With PET-OMat-S (machine-learned potential), we obtain for LiAuB2Si2 (P-3m1) (remark: without LO-TO splitting) a highest-frequency Γ mode without LO–TO splitting of 758 cm-1.
Calculations on Sr3Ru2O7 (I4/mmm) (+1% uniaxial strain along [100]) with MACE-MPA-0 (machine-learned potential) yield a cell volume per atom of 13.5 Å³ per atom. Experiment gives unstrained Sr3Ru2O7 (I4/mmm) a volume of 12.96 Å³/atom (diffraction).
Calculations on the indium aluminum oxide InAlO3 (#155) ((0001) plane strained biaxially by +1%, remaining dimensions unchanged) with PBEsol yield an average nearest-neighbor distance of 1.986 angstrom, a shortest In nearest-neighbour distance of 2.093 angstrom and a longest In bond length in the first coordination shell of 2.300 angstrom.
With RPBE, we obtain for L12 Pt3Zn a Fermi velocity averaged over the Fermi surface of 4.582 10⁵ m/s.